First-principles data

Formula  Symmetry  Case  measured  Functional  Remark  Result
Ti3AgS3  P63/mmc  -  -  PBEsol  doubtful: it includes the strain energy of another functional's geometry  energy of formation -0.91 eV per atom
ordered NiGe<sub>0.5</sub>Si<sub>0.5</sub>  Pmm2  neutral V<sub>Si</sub>, pure-element reservoirs, 32-atom supercell  -  r2SCAN  doubtful: it includes the strain energy of another functional's geometry  defect formation energy 2.19 eV
CoNiGeSi  Pmc21  (010) surface, 17.3 Å film  -  PBE  doubtful: it includes the strain energy of another functional's geometry  surface energy 2.29 J/m²
Cs2Se  Pnma  -  -  HSE06@PBE  -  calculated band gap 2.76 eV
InGaZnO4  R3m  -  InGaZnO4 (R-3m): band gap 3.27 eV (powder, optical gap)  PBE0@PBE  -  calculated widest gap near the Fermi level 3.617 eV; calculated gap between filled and empty levels 3.617 eV
ordered GeS<sub>0.5</sub>Se<sub>0.5</sub>  Pmc2<sub>1</sub>  free-standing 2D crystal, 1 ML  -  SCAN  -  electron affinity 3.31 eV
Mg<sub>5</sub>O<sub>6</sub>Zn  Cm  neutral V<sub>O</sub> (site 5 of 6), 36 atoms/cell  -  PBE0@PBE  -  calculated widest gap near the Fermi level 3.505 eV; calculated gap between filled and empty levels 3.505 eV
Zn4Hg4S4Te3Se  P3m1  -  -  HSE06  -  calculated band gap 0.66 eV
Rh  Fm-3m  (001) surface, 9.5 Å film  Rh (Fm-3m): work function 4.98 eV (thermionic emission)  PBEsol  -  work function 5.21 eV
ordered Sn<sub>0.75</sub>Si<sub>0.125</sub>Ge<sub>0.125</sub>O<sub>2</sub>  Immm  -  -  PBEsol  -  volume 11.2 Å³ per atom
HfPtS2Te2  Pm  sheet, 2 layers  -  LDA  -  density of states within about 0.2 eV of the Fermi level 0.266 states/eV per atom
Ge<sub>5</sub>Si  P-3m1  neutral V<sub>Si</sub>, 36 atoms/cell  -  r2SCAN  doubtful  net spin moment of the cell 0.375 μB; largest spin moment on one atom 0.059 μB
N<sub>2</sub>TaW  Cm  (0 1 0) surface, d<sub>slab</sub> = 4.5 Å  -  r2SCAN  doubtful: it includes the strain energy of another functional's geometry  surface energy 1.44 J/m²
ordered CdS<sub>0.5</sub>Se<sub>0.5</sub>  P3m1  (11-20) surface, d<sub>slab</sub> = 4.3 Å  -  HSE06  -  calculated smallest direct gap 3.173 eV
MgZrInC  P-6m2  neutral In-on-Mg antisite, 32-atom cell, from the pure elements  -  PBEsol  -  defect formation energy 0.83 eV
ordered Mg<sub>0.5</sub>Zn<sub>0.5</sub>Se  P6<sub>3</sub>mc  -  -  PBE  -  volume 25.3 Å³ per atom
CdCl<sub>2</sub> (cadmium dichloride)  -  free-standing 2D crystal  -  PBE+D3(BJ)  -  calculated widest gap near the Fermi level 3.965 eV; calculated gap between filled and empty levels 3.965 eV
O<sub>4</sub>TaV  Cmmm  -  -  PBEsol  -  density of states within about 0.2 eV of the Fermi level 0.551 states/eV per atom; spin polarisation near the Fermi level 88.42 %; largest spin moment on one atom 1.672 μB
BaSSe  Cc  (0 1 0) surface, d<sub>slab</sub> = 4.9 Å  -  HSE06@PBE  -  ionization potential 5.87 eV
B1 lead monosulfide  -  (0 0 1) surface, d<sub>slab</sub> = 8.8 Å  PbS (Fm-3m): electron affinity 4.6 eV (300 K)  LDA  -  electron affinity 3.67 eV
ordered Mo<sub>0.5</sub>W<sub>0.5</sub>N  P-6m2  -  -  r2SCAN  -  lattice constant a 2.861 Å; lattice constant c 17.25 Å
PdPtSi<sub>2</sub>  Pmn2<sub>1</sub>  (1 0 0) surface, d<sub>slab</sub> = 3.5 Å  -  SevenNet-0 (machine-learned potential)  -  surface energy 1.07 J/m²
LiAlH<sub>4</sub> (lithium alanate)  P-43m  Ge<sub>Al</sub>, substituted fraction x = 1/8  -  PBEsol  -  lattice constant a 4.038 Å; mean distance from the doped site to its 4 nearest neighbours 1.559 Å; change in volume per atom 0.788 %
C<sub>2</sub>Ti<sub>3</sub>W  Ima2  neutral Ti<sub>W</sub>, 24 atoms/cell  -  r2SCAN  -  mean outward shift of the defect site's first shell of neighbours 0.013 Å; largest shift of a host atom 0.049 Å